Simulation summary

According to DFT (PBE), Zn<sub>3</sub>CdSe<sub>4</sub> in #38 has a hole eff. mass (directional harmonic avg.) of 0.204 m0.
According to DFT (r2SCAN), TaC in #160 has a density of states within about 0.2 eV of the Fermi energy of 0.324 states/eV per atom and an average Fermi velocity of 3.157 10⁵ m/s.
According to DFT (LDA), Ruddlesden-Popper ZrSr<sub>2</sub>O<sub>4</sub> ([001] axis strained uniaxially by -0.8%) has an average volume per atom of 14.8 Å3/atom.
At the MACE-MPA-0 (machine-learned potential) level, AgLiCSe<sub>3</sub> in #9 shows a formation energy of -0.05 eV per atom.
In experiments on H2O (ice, P63/mmc), the formation enthalpy is -292.05 kJ/mol (298 K). At the PBE+D3(BJ) level, ice VIII (H2O) in I41/amd shows a formation energy of -1.04 eV per atom.
At the DFT (PBE) level, a sheet of CoCl2 (+4% uniaxial strain along a shortest lattice vector) shows an electron affinity χ of 5.90 eV.
At the PET-OMat-S (machine-learned potential) level, Ni<sub>6</sub>FeMn in #123 shows a lowest ω<sub>opt</sub>(Γ) (< 0 if imaginary) of 156.5 cm^-1.
When MnNaO2 (P-1) at ambient pressure is measured, the ordered moment is 2.92 μB (for Mn, neutron powder diffraction). According to r2SCAN+rVV10, MnNaO<sub>2</sub> in #2 (under 4.5 GPa) has a largest single-site spin moment (m<sub>max</sub>) of 3.649 μ_B.
At the HSE06@PBE level, HfSi3O8 in Cmmm shows a theoretical band gap of 5.38 eV.
Experiment gives Al0.5In0.5N (alloy, wurtzite, P63mc) an optical gap of 2.56 eV (film, sputtered on sapphire, degenerate n-type 10^20-10^21 cm-3, Burstein-Moss shifted). According to HSE06@PBE, AlInN<sub>2</sub> in #156 has a theoretical band gap of 2.08 eV.
According to DFT (PBEsol), TeSe<sub>3</sub> in #123 has an average Fermi velocity of 12.64 10⁵ m/s.
At the DFT (PBEsol) level, IrCo7 in P-6m2 (-1.5% biaxial strain in the (0001) plane) shows a unit-cell edge length a of 2.492 Å, a cell parameter along the c axis of 16.11 Å, a ρ of 11.59 g cm⁻³, a mean nearest-neighbour distance of 2.436 Å, a shortest Ir–neighbor distance in the first coordination shell of 2.492 Å and a longest Ir–X distance (X = first-shell neighbor) of 2.600 Å.